DFT results

1. CsRbTe3 (Cmc21): PET-OMAD-S (machine-learned potential) bulk elastic modulus 16 GPa
2. In2ZnMg5 (C2/m), point defect Cd_In, 1 in 8: GGA-PBEsol density of states N(E) averaged over approximately EF ± 0.4 eV 0.381 states/eV per atom
3. Pt3Ni2Co2Mn (Cm): MACE-MPA-0 (machine-learned potential) G_Hill 77.27 GPa, Young's modulus (Voigt–Reuss–Hill average) 205.1 GPa, ω_max(Γ) of the simulation cell 231.0 cm^-1, mixing energy relative to MnCo2Ni5 and MnCo2Pt5 in the Fmm2 structure -31.41 meV per atom, Hill-averaged Poisson ratio 0.327, longitudinal acoustic velocity (polycrystalline average) 4.683 km s⁻¹
4. Sn4TaS6Se4 (P3m1), point defect Sb_Sn (site 2 of 4), 1 in 12: rev-vdW-DF2 density of states N(E) averaged over approximately EF ± 0.4 eV 0.228 states/eV per atom
5. NpAl2 (Fd-3m), Zr substituting for Np, 1 in 8: MACE-MPA-0 (machine-learned potential) substitution energy E_sub -0.86 eV
6. Sr2Au3Al4Sb (P-4m2), neutral Sr vacancy, 30-atom cell, from the pure elements: r²SCAN (remark: doubtful: it includes the strain energy of another functional's geometry) E_form 3.05 eV
7. Ge4SSe3 (P21/m): HSE calculated width of the largest electronic gap close to EF 1.430 eV, calculated ε(lowest unoccupied) − ε(highest occupied) 1.430 eV [measured: GeS0.25Se0.75 (alloy, Pnma): band gap = 1.27 eV (nanostructure, diffuse reflectance)]
8. Ni2SiO4 (Fd-3m), Fe substituting for Ni, 1 in 8: GGA-PBEsol calculated ε(lowest unoccupied) − ε(highest occupied) 0.000 eV
9. AlTaCu10Ag2Rh2 (Fmm2): GGA-PBEsol cell volume per atom 13.0 Å³ per atom
10. BiLaCa2O6 (R-3): GGA-PBEsol direction-averaged optical dielectric constant 4.596, directionally averaged long-wavelength refractive index 2.144
11. Pt3Al2 (P63/mmc), (0001) surface, 6.5 Å film: HSE calculated electronic band gap 0.00 eV
12. Hf2Zr2S5Te3 (Pm), sheet, 1 layer: r2SCAN+D3(BJ)-ATM VBM depth below vacuum 5.14 eV
13. Y2ScZn (P4mm), (110) surface, 9.7 Å film: r2SCAN+SOC density of states N(E) averaged over approximately EF ± 0.2 eV 1.399 states/eV per atom
14. PtS2, Fe substituting for Pt in a sheet, 8.33% Fe: r²SCAN total spin moment per cell 2 μ_B, largest local magnetic moment (spin contribution) 2.126 μ_B
15. Ta4ZrC5 (I4/mmm), point defect Ti_Ta (site 2 of 2), 1 in 20: MACE-MPA-0 (machine-learned potential) substitution energy E_sub -0.78 eV
16. PtSbAs (P2_1/c), (100) surface, 12.5 Å film: r2SCAN+SOC (remark: doubtful: it includes the strain energy of another functional's geometry) E_surf 0.87 J/m2
17. Al2Ga3CuO8 (Imm2), point defect F_O (next to 2 Al and 2 Ga), 1 in 16: r2SCAN+rVV10 calculated ε(lowest unoccupied) − ε(highest occupied) 0.000 eV
18. Zr2HfSe3Te3, point defect Br_Te (site 3 of 3) in a sheet, 1 in 9: vdW-DF3-opt2 E_vac − EF 5.04 eV
19. BaAu4Bi (F-43m), Sr substituting for Ba, 12.5% Sr: MS1 density of states N(E) averaged over approximately EF ± 0.4 eV 0.320 states/eV per atom
20. VNbHf2N4 (Cm): GGA-PBEsol density of states N(E) averaged over approximately EF ± 0.2 eV 0.269 states/eV per atom
21. Cu2HfSi2 (I4/mmm): GGA-PBEsol bulk elastic modulus 161 GPa
22. PtBaSi3 (I4mm), point defect Pd_Pt, 1 in 5: HSE (remark: doubtful: it includes the strain energy of another functional's geometry) substitution energy E_sub 0.66 eV
23. ZnCuTi6 (P4/mmm), point defect Pd_Cu, 1 in 4: r²SCAN lattice constant a 3.983 angstrom, lattice constant c 7.999 angstrom, mean distance between the dopant and its 12 nearest neighbours 2.851 angstrom, per-atom volume change ΔV/V0 0.642 %
24. rhombohedral perovskite lanthanum gallium oxide, point defect K_La, 1 in 8: r²SCAN total spin moment per cell 2 μ_B, largest local magnetic moment (spin contribution) 0.164 μ_B